Simulation summary

According to HSE, CuBi3O6 (P2/m) has a computed minimum direct band gap of 1.590 eV.
According to LDA, monoclinic ordered GeS0.375Se0.375Te0.25 (Cm) has a computed minimum direct band gap of 0.846 eV.
At the BLYP level, orthorhombic ZrRh (Cmcm) shows a V/N of 19.1 Å³ per atom. In experiments on ZrRh (Pm-3m), the volume is 17.89 Å³/atom (diffraction).
At the r²SCAN level, Be_Ru in pyrite-type RuO2 (site fraction 1/8) shows a unit-cell edge length a of 4.850 Å, an average distance from the impurity site to the 6 nearest atoms of 2.098 Å and a relative change in mean atomic volume of 0.709 %.
At the B1WC level, Ba substituting for Rb in Rb2NiBr5 (I4mm) (1 in 8) (remark: doubtful) shows a computed largest gap near EF of 0.716 eV and a computed occupied-unoccupied gap of 0.716 eV.
At the r²SCAN level, a (001)-oriented surface of tetragonal WPd4 (I4/m) (3.8 Å thin film) shows a DOS near EF (about ±0.2 eV) of 1.028 states/eV per atom.
At the SG4 level, a (100)-oriented surface of tetragonal LaCu2 (I4_1/amd) (11.9 Å thin film) shows a DOS near EF (about ±0.2 eV) of 0.612 states/eV per atom.
According to GGA-PBEsol, neutral Mg_Sr in tetragonal Sr2MgGa3Sn4 (P-4m2) (30-atom supercell, elemental reference states) (remark: doubtful) has a formation energy of 2.18 eV.
According to r²SCAN, a (100)-oriented surface of monoclinic Mg3La2Pd2 (C2/m) (9.6 Å thin film) has a DOS near EF (about ±0.2 eV) of 0.684 states/eV per atom.
At the r2SCAN+SOC level, a (311)-oriented surface of cubic VIr3 (Pm-3m) (6.9 Å thin film) shows a vacuum work function of 4.82 eV.
At the HSEsol level, P substituting for S in Pd3S (Cmcm) (12.5% P) shows a DOS near EF (about ±0.4 eV) of 0.299 states/eV per atom.
According to SCAN+rVV10, 8H polytype of CdI2 (P3m1) has a computed largest gap near EF of 2.623 eV and a computed occupied-unoccupied gap of 2.623 eV. In the lab, CdI2 (phase not stated) shows a band gap of 3.1 eV (bulk).
According to HSE, neutral Va_Al (13-fold site) in tetragonal CoAl4 (I4/mmm) (25-atom cell, Co-rich growth conditions) (remark: doubtful: it includes the strain energy of another functional's geometry) has a formation energy of 2.06 eV.
At the r²SCAN level, Ca_Sr in tetragonal SrZn2Al6 (P4/mmm) (site fraction 1/4) shows a substitutional energy of -0.14 eV.
At the GGA-PBEsol level, the (11-20) surface of PdPbF6 (R-3m) (7.3 Å film) shows a CBM depth below vacuum of 6.91 eV.
At the r2SCAN+rVV10 level, a neutral Fr vacancy in FrPbCO3F (P-6m2) (28-atom cell) shows a computed largest gap near EF of 3.938 eV and a computed occupied-unoccupied gap of 0.000 eV.
According to r²SCAN, monoclinic CrRu5 (Cm) (remark: without LO-TO splitting) has a highest optical phonon frequency at Γ of 284 cm⁻¹.
At the GGA-PBEsol level, a slab cut parallel to the (001) plane of TaSn (around 11 Å in thickness) shows a DOS near EF (about ±0.2 eV) of 0.483 states/eV per atom.
According to r²SCAN, neutral H_i in β-KSiH3 (simulation box of 40 atoms) has a total spin moment per cell of 1 μB and a largest single-site spin moment (m_max) of 0.102 μB.
At the HSE level, a neutral W-on-Te antisite (site 1 of 3) in W2SeTe3 (P-3m1) (48-atom cell) shows a computed occupied-unoccupied gap of 0.000 eV.
According to GGA-PBEsol, Sn substituting for Ga in SrZn3Ga (I4mm) (1 in 5) has a DOS near EF (about ±0.4 eV) of 0.419 states/eV per atom.
At the r2SCAN+D3(BJ) level, trigonal Cd4AlZn7S12 (P3m1) (long dopant–dopant distance) (remark: doubtful: this method may have relaxed the cell to another structure than the given one) shows a pair interaction energy E_int (negative values indicate attraction) of -0.460 eV.
According to HSE06+D3(BJ), Cl substituting for Br in Ca3Cu2O4Br2 (I4/mmm) (25% Cl) has a DOS near EF (about ±0.4 eV) of 0.116 states/eV per atom.
At the GGA-PBEsol level, a (11-20)-oriented surface of trigonal ordered AlP0.5As0.25Sb0.25 (P3m1) (8.0 Å thin film) shows a surface energy σ of 0.64 J/m^2.
According to LDA, La3Y2Sn3 (P63/mcm) has a DOS near EF (about ±0.4 eV) of 0.953 states/eV per atom.
According to r²SCAN, a (010)-oriented surface of monoclinic SrCa5S6 (C2/m) (18.1 Å thin film) has an E_vac − E_VBM of 4.65 eV.
At the GGA-PBEsol level, Mn_Ti in tetragonal K2TiNbO6 (P4mm) (site fraction 1/4) shows a DOS near EF (about ±0.4 eV) of 0.239 states/eV per atom, a spin polarisation near the Fermi level of 15.85 %, a total spin moment per cell of 0.289 μB and a largest single-site spin moment (m_max) of 0.294 μB.
According to HSE, As_Al in hexagonal Ti3AlC2 (P6_3/mmc) (site fraction 1/8) has a DOS near EF (about ±0.4 eV) of 0.231 states/eV per atom.
At the r²SCAN level, Nb_W in cubic WIrO6 (Fm-3m) (site fraction 1/4) shows a DOS near EF (about ±0.4 eV) of 0.497 states/eV per atom.
At the r²SCAN level, Pd_Au (next to 10 Au and 2 Ni) in cubic NiAu7 (Fm-3m) (site fraction 1/28) (remark: doubtful) shows a DOS near EF (about ±0.4 eV) of 0.504 states/eV per atom.
According to SevenNet-0+D3(BJ) (machine-learned potential), a (010)-oriented surface of monoclinic La4N2O3 (C2/m) (3.7 Å thin film) has a surface energy σ of 0.91 J/m^2.
At the r²SCAN level, a neutral Zr interstitial in Zr3Ti2Pt3 (P63/mcm) (32-atom cell) shows a DOS near EF (about ±0.4 eV) of 0.946 states/eV per atom.